Calculated properties

At the rigid-ion Morse (force field) level, Li4CrFe3O8 [P2/m] (-1.6% biaxial strain in the (001) plane) shows a volume per atom of 8.5 A^3/atom.
At the r²SCAN level, Mn₄NbGa₃ [I4/mmm, No. 139] shows a volume per atom of 14.6 A^3/atom.
According to r²SCAN, YFe3B4O12 [R32] (at 16 GPa) has a volume per atom of 9.2 A^3/atom.
According to r²SCAN, V₅Mn₄Cu [P4/mmm, No. 123] (at a pressure of 9 GPa) has a volume per atom of 11.4 A^3/atom.
According to rev-vdW-DF2, Ge2SSe3 [P-1] has a volume per atom of 22.6 A^3/atom.
According to rVV10, CTe₂ [Cmce, No. 64] (at a pressure of 3 GPa) has a volume per atom of 27.1 A^3/atom.
At the PET-OMAD-S (machine-learned potential) level, PbMgSe₂ [Pmc2₁, No. 26] shows a volume per atom of 30.0 A^3/atom.
According to PET-OMat-S (machine-learned potential), In₂Ga₂ZnCuO₈ [Pm, No. 6] ([010] axis strained uniaxially by -2%) has a volume per atom of 12.0 A^3/atom.
According to LDA, MgLa3Ru [Pm-3m] (+1% biaxial strain in the (001) plane) has a volume per atom of 32.0 A^3/atom.
According to r²SCAN, MgHg₂Hf₃Ti₃Ag₃ [Cmm2, No. 35] ([010] axis strained uniaxially by +1%) has a volume per atom of 19.2 A^3/atom.
According to PBEsol, Ti₂Co [I4/mmm, No. 139] ([110] axis strained uniaxially by -1.2%) has a volume per atom of 13.7 A^3/atom. In the lab, unstrained Ti2Co (Fd-3m) shows a volume of 12.70 Å³/atom (diffraction).
According to PET-OMAD-S (machine-learned potential), Y₃Pd₂Mg₄ [C2/m, No. 12] has a volume per atom of 23.3 A^3/atom.
According to LDA, Cu2HgSnSe4 [I-4] has a volume per atom of 23.5 A^3/atom. In the lab, Cu2HgSnSe4 (I-42m) shows a volume of 24.25 Å³/atom (diffraction).
According to HSE06, BeZnGe2N4 [Ama2] has a volume per atom of 10.3 A^3/atom.
At the HSE06 level, VZrInAl [P4mm, No. 99] shows a volume per atom of 17.9 A^3/atom.
At the r²SCAN level, PbSn₂ZnTe₄ [P4mm, No. 99] shows a volume per atom of 31.3 A^3/atom.